We ran PBE+D3(BJ) on W4S3Se5 (space group P3m1, No. 156) ((0001) plane strained biaxially by -1%) and found that its lattice constant a is 3.199 Å, its c is 25.16 Å, its crystallographic density D_x is 9.134 g/cc, its mean NN distance is 2.467 Å, its minimum distance from Se to its nearest neighbors is 2.521 Å and its largest Se–ligand distance in the first coordination shell is 2.530 Å. We ran GGA-PBE on MgGeV2O8 (space group Amm2, No. 38) and found that its theoretical smallest direct gap is 0.796 eV. When CdZn2S3 (space group P3m1) (-0.8% biaxial strain in the (0001) plane) is calculated with GGA-PBE, the electron effective mass m* is 0.16 m_0. We ran r²SCAN on As (space group Pm-3m) (remark: doubtful) and found that its ⟨v_F⟩ is 17.24 10⁵ m/s, its Voigt–Reuss–Hill shear modulus is 47.04 GPa, its VRH Young's modulus is 120.3 GPa, its elastic modulus C11 is 209.7 GPa, its elastic modulus C12 is 30.67 GPa and its elastic modulus C44 is 29.66 GPa. When As (R-3m) is measured, the Young's modulus is 75.8 GPa. We ran PET-OMAD-S (machine-learned potential) on MgCd7Se3Te5 (space group Cm, No. 8) (remark: without LO-TO splitting) and found that its highest phonon wavenumber at q = 0 (without LO–TO splitting) is 241 1/cm. We ran r²SCAN on InSc2AlN4 (space group P-4m2, No. 115) (remark: doubtful) and found that its harmonic average of the effective mass of holes over crystal directions is 1.088 m_0. We ran r²SCAN on KSbS2 (space group C2/c, No. 15) ([001]–[010] shear strain: +2.25%) and found that its theoretical band gap is 1.8 eV. Experiment gives unstrained KSbS2 (C2/c) a band gap of 1.67 eV (polycrystal, 300 K, database entry flagged as not calculated). We ran GGA-PBEsol on cubic palladium diselenide ((110) plane strained biaxially by +0.75%) and found that its average volume per atom is 20 A^3/atom. As measured, unstrained PdSe2 (Pbca) has a volume of 21.20 Å³/atom (diffraction). When TaSi2C3 (space group P3m1, No. 156) is calculated with GGA-PBE, the crystallographic density D_x is 6.416 g/cc, the mean NN distance is 1.947 Å, the lattice constant a is 3.184 Å, the c is 16.10 Å and the avg. NN distance at the Ta site (4 neighbors) is 2.072 Å. We ran HSE on carbon (space group Fd-3m, No. 227) ((001) plane strained biaxially by +1%) and found that its theoretical smallest direct gap is 6.688 eV. Experiment gives unstrained C (Fd-3m) a smallest direct gap of 7.3 eV (ultraviolet reflectance with Kramers-Kronig analysis). When SnSi9 (space group I-4, No. 82) is calculated with GGA-PBE, the E_form is 0.0 eV atom⁻¹. We ran GGA-PBEsol on PdNiSi2 (space group Pmn2_1, No. 31) ((010) plane strained biaxially by -2.4%) and found that its largest Ni–ligand distance in the first coordination shell is 2.883 Å and its relative change in the (010) interplanar spacing is 2.720 %.